Calculated properties

## BaSnGe3O9 (P-6c2), +2.4% biaxial strain in the (10-10) plane
PBEsol results
calculated bandgap energy: 2.70 eV

## ordered Hf0.6Zr0.4N (R-3m), at 12 GPa
r2SCAN results
lattice parameter a: 3.167 Å
unit-cell edge length c: 38.94 Å
density: 11.61 g/cm^3
average nearest-neighbor distance ⟨dNN⟩: 2.220 Å
distance from nitrogen to the closest atom in its first coordination shell: 2.194 Å
first-shell N bond distance (max.): 2.287 Å

## AlGa5P6 (Cm), +1% biaxial strain in the (100) plane
GFN1-xTB (tight binding) results
cell volume per atom: 22.6 A^3/atom

## BaGe (barium monogermanide) (Cmcm)
LDA results
lattice parameter a: 4.939 Å
lattice parameter b: 11.80 Å
unit-cell edge length c: 4.175 Å
density: 5.732 g/cm^3
average nearest-neighbor distance ⟨dNN⟩: 2.967 Å
shortest distance between barium and a neighbouring atom: 3.352 Å
experiment: a = 5.057, b = 11.942, c = 4.299 Å (diffraction, on the paper's own axes)

## MgTe2 (magnesium ditelluride) (R-3m)
PBE results
remark: doubtful
electronic density of states near the Fermi level (within about 0.2 eV): 0.130 states/eV per atom

## scheelite-type KO4I
r2SCAN results
calculated minimum direct energy gap: 2.621 eV

## ScAlO3 (scandium aluminate) (Cm)
SevenNet-l3i5 (machine-learned potential) results
remark: without LO-TO splitting
ω_max(Γ): 774 cm⁻¹

## ordered In0.2Ga0.8P0.8Sb0.2 (R3m), +1% uniaxial strain along [0001], other dimensions held
r2SCAN results
strain-induced change in total energy: 1.068 meV/atom
applied uniaxial stress (σ > 0 for tension): 1.557 GPa